At the DFT (PBEsol) level, ThGeSe [I4/mmm] shows a density of states within about 0.4 eV of the Fermi level of 0.243 states/eV per atom and a highest zone-centre vibration of the computed cell of 188.7 cm⁻¹.

According to HSE06 hybrid DFT, ZrTi4VN6 [P3m1] has a density of states within about 0.4 eV of the Fermi level of 0.346 states/eV per atom.

According to HSE06 hybrid DFT, Fe2AlB2 [Cmmm] has a density of states within about 0.4 eV of the Fermi level of 0.186 states/eV per atom, a spin polarisation near the Fermi level of -18.47 % and a largest spin moment on one atom of 1.813 μB. As measured, it has an ordered moment of 1.22 μB (for Fe, 5 K, SQUID saturation magnetization per Fe atom).

According to LAK, YAl [Pm-3m] has a density of states within about 0.4 eV of the Fermi level of 0.347 states/eV per atom.

At the DFT (PBEsol) level, TaV5Sn6 [Immm] shows a density of states within about 0.4 eV of the Fermi level of 0.745 states/eV per atom, a shear modulus (Hill average) of 72.50 GPa, a Young's modulus (Hill average) of 182.0 GPa, a highest zone-centre vibration of the computed cell of 305.0 cm⁻¹, an energy of mixing from VSn and TaSn in the P6/mmm structure of 14.36 meV/atom and a Poisson's ratio (Hill average) of 0.255.

At the HSE06 hybrid DFT level, CuInTe2 [Cm] shows a density of states within about 0.4 eV of the Fermi level of 0.055 states/eV per atom.

According to r2SCAN+rVV10, Pt4Pd6LiCu [I4/mmm] has a density of states within about 0.4 eV of the Fermi level of 1.214 states/eV per atom.

At the HSE06 hybrid DFT level, Ca6Ni3Pd2Rh [Immm] shows a density of states within about 0.4 eV of the Fermi level of 0.371 states/eV per atom, a highest zone-centre vibration of the computed cell of 230.9 cm⁻¹ and an energy of mixing from Ca2NiPd and Ca2NiRh in the Fm-3m structure of 4.242 meV/atom.

According to mBEEF, PdAl4Si [I41/amd] has a density of states within about 0.4 eV of the Fermi level of 0.266 states/eV per atom.

At the DFT (PBEsol) level, CoPdSi [P4/nmm] shows a density of states within about 0.4 eV of the Fermi level of 0.861 states/eV per atom.

According to WC, Nb4Pt [Fmmm] has a density of states within about 0.4 eV of the Fermi level of 1.026 states/eV per atom.

At the HLE17 level, Sc2NbSiO7 [Cm] (remark: doubtful: a missing or small moment may come from starting with too little spin, or none) shows a density of states within about 0.4 eV of the Fermi level of 0.386 states/eV per atom.